Computed values

Within PBE, Pb$_{2}$HfTiO$_{6}$ (space group Pmm2) (remark: doubtful) is found to have a m$_{e}$* of 1.16 m0.
rhombohedral chromic chloride (space group R$\bar{3}$) was studied in LDA+U, where its maximum local spin moment equals 3.050 μ_B. Experiment gives it an ordered moment of 2.86 μB (single crystal, for Cr, 5.5 K, single-crystal neutron diffraction).
CdPbSeTe (space group P3m1) was studied in PBE, where its harmonic mean of the directional hole effective masses equals 0.429 m0.
Within WC, fcc titanium is found to have an average volume per atom of 17 Å³ per atom. Experiment gives Ti (P63/mmc) a volume of 17.64 Å³/atom (diffraction).
Ge$_{2}$SbScO$_{5}$ (space group P3m1) was studied in LDA, where its mean density of states in a window of roughly ±0.2 eV centred on E$_{F}$ equals 0.239 states/eV per atom.
Within r²SCAN, In2PAs (space group P3m1) (+3% biaxial strain in the (0001) plane, other dimensions held) (remark: without LO-TO splitting) is found to have a highest Γ-point phonon frequency of 310 cm-1.
CoAg (space group Pmm2) (constrained to the CoCu lattice) was studied in SCAN, where its total magnetic moment per atom equals 0.8 Bohr magnetons per atom.
LiHgP (space group F$\bar{4}$3m) was studied in r²SCAN+D3(BJ) (remark: doubtful), where its isotropic aggregate V$_{P}$ equals 3.939 km/s, its v$_{t}$ (polycrystal) equals 2.257 km/s and its Debye characteristic temperature from elastic data equals 281.7 K.
α-plumbous oxide (+2.25% (001) biaxial strain) was studied in LDA, where its lowest zone-centre optic mode frequency (negative when imaginary) equals 84.51 cm-1.
Within GFN1-xTB (tight binding), SnSi3 (space group R-3m) (on the lattice of GeSi3) (remark: without LO-TO splitting) is found to have a highest Γ-point phonon frequency of 579 cm-1.
Within r²SCAN, Co$_{2}$NiSi$_{6}$ (space group P$\bar{3}$m1) (under an applied pressure of 16 GPa) is found to have a length of lattice vector a of 3.671 angstrom, a unit cell dimension c of 9.042 angstrom, a calculated density of 5.429 g/cc, a mean nearest-neighbor separation of 2.233 angstrom, a minimum first-shell distance around Si of 2.215 angstrom and a longest Si bond length in the first coordination shell of 2.602 angstrom.
Within HSE06, an ultrathin sheet of In$_{2}$GaAlSe$_{6}$ is found to have a theoretical energy gap of 2.0 eV.
Within r²SCAN, RuNi (space group P4/mmm) (uniaxial strain ε = +1.5% along [100]) is found to have a mean density of states in a window of roughly ±0.2 eV centred on E$_{F}$ of 1.224 states/eV per atom, an average v$_{F}$ of 4.128 10⁵ m/s, an E$_{strained}$ − E$_{unstrained}$ of 2.102 meV atom⁻¹ and a uniaxial stress (+ tensile, − compressive) of 3.474 GPa.
SrCaHf2O6 (space group Fm-3m) was studied in rSCAN (remark: doubtful), where its harmonic mean of the directional hole effective masses equals 1.266 m0.
GeSiO$_{4}$ (space group P321) (under an applied pressure of 3 GPa) was studied in vdW-DF-cx, where its theoretical energy gap equals 4.1 eV.
half-Heusler MgCuBi (space group F$\bar{4}$3m) was studied in SevenNet-0 (machine-learned potential), where its isotropic aggregate V$_{P}$ equals 3.301 km/s, its v$_{t}$ (polycrystal) equals 1.485 km/s and its Debye characteristic temperature from elastic data equals 176.8 K.
Pb4MgSe3Te2 (space group R3m) was studied in HSE06, where its theoretical minimum direct energy gap equals 1.097 eV.
Ge$_{2}$ZrTiO$_{6}$ (space group Fm$\bar{3}$m) was studied in GW (G₀W₀@PBE), where its theoretical energy gap equals 1.7 eV.
Within PET-OMat-S (machine-learned potential), WBC (space group P$\bar{6}$m2) is found to have a formation energy from the elements of 0.6 eV per atom.
Within PBEsol, RuCrN$_{2}$ (space group P3m1) (constrained to the RuWN$_{2}$ lattice) is found to have a total magnetic moment per atom of 0.4 Bohr magnetons per atom.
Within PET-OMat-S (machine-learned potential), InGa$_{3}$Al$_{2}$N$_{6}$ (space group Cm) (-3% (010) biaxial strain) is found to have an E$_{strained}$ − E$_{unstrained}$ of 23.41 meV atom⁻¹ and an average in-plane stress (σ$_{xx}$ + σ$_{yy}$)/2 (tensile > 0) of -10.37 GPa.
2H-carborundum was studied in r²SCAN, where its average volume per atom equals 10 Å³ per atom. Measurements on it find a volume of 10.34 Å³/atom (diffraction).
Within PBE, AuLi$_{2}$AsSe$_{4}$ (space group P$\bar{4}$2m) (constrained to the AuLi$_{2}$AsS$_{4}$ lattice) (remark: doubtful: the gap is so narrow that the bands may be crossed or inverted) is found to have a theoretical minimum direct energy gap of 0.065 eV.
Within LAK, trigonal elemental selenium (+2% (0001) biaxial strain) is found to have a harmonic mean of the directional hole effective masses of 0.459 m0. Experimentally, unstrained Se (trigonal, P3121) has a hole mass of 1.4 m_e (density-of-states).
Within r²SCAN+rVV10, ScB$_{5}$As$_{6}$ (space group Amm2) (remark: doubtful: it includes the strain energy of another functional's geometry) is found to have a formation energy from the elements of 0.4 eV per atom.
Within SevenNet-0 (machine-learned potential), an ultrathin sheet of tungsten(IV) telluride (strained +1% along both in-plane axes) is found to have an E$_{strained}$ − E$_{unstrained}$ of 1.423 meV atom⁻¹ and an average in-plane stress (tensile positive) of 0.588 N/m.
NaCaNi$_{2}$F$_{7}$ (space group Imma) was studied in r²SCAN, where its maximum local spin moment equals 1.760 μ_B.
Within LDA, HfWO5 (space group I4mm) is found to have a formation energy from the elements of -2.9 eV per atom.
Within PW91, ScNbVMo (space group Pm) (uniaxial strain ε = +0.75% along [100]) is found to have a mean density of states in a window of roughly ±0.2 eV centred on E$_{F}$ of 1.290 states/eV per atom and an average v$_{F}$ of 2.824 10⁵ m/s.
Within r²SCAN, ScYAl$_{2}$O$_{6}$ (space group P$\bar{3}$m1) (remark: without LO-TO splitting) is found to have a highest Γ-point phonon frequency of 836 cm-1.
Within PBE, TiSi$_{2}$O$_{6}$ (space group C2) (-1% (100) biaxial strain) (remark: doubtful) is found to have a harmonic mean of the directional hole effective masses of 3.040 m0.
WTiS3Te (space group P3m1) was studied in PBE+D3(BJ), where its average volume per atom equals 20 Å³ per atom.